At the PET-OMat (a learned potential that was trained on PBE), at its own relaxed structure and not DFT's level, CuAl2-type iron hemiboride shows a formation energy per atom of -0.31 eV atom⁻¹. When it is measured, the formation enthalpy is -71.2 kJ/mol, or -0.246 eV/atom (tetragonal). At the r²SCAN0 level, rutile-type cobalt difluoride shows a calculated minimum direct band gap of 6.51 eV. At the DFT (LDA) level, Si2ON2 (space group Cmc21) shows a volume of 11.7 Å^3/atom. Experiment gives it a volume of 11.76 Å³/atom (diffraction). At the r²SCAN with spin-orbit coupling level, HgIn2Te4 (space group I-42m) (after r2SCAN+rVV10 structural relaxation) (remark: by independent particles and with the shift to HSE06's gap) shows an electronic dielectric constant of 9.79. When it is measured, the electronic permittivity is 8.53 (defect stannite, single crystal, along c, 300 K, infrared reflectivity).